| compound | space group | system | functional | result | measured |
|---|---|---|---|---|---|
| W<sub>2</sub>GeSi(11-20) | P-6m2 | 6.3 Å film | PBE | electron work function 4.24 eV | - |
| YAuPb | F-43m | - | PBEsol | volume per atom 25.4 Å^3/atom | volume = 25.39 Å³/atom (diffraction) |
| Sc2O3 | P-3m1 | (0001) surface, 11.1 Å film | HSE06 | VBM depth below vacuum 8.05 eV | - |
| PbCdS<sub>2</sub>(100) | Pmn2<sub>1</sub> | 5.8 Å film | GLLB-SC | calculated minimum vertical band gap 1.939 eV | - |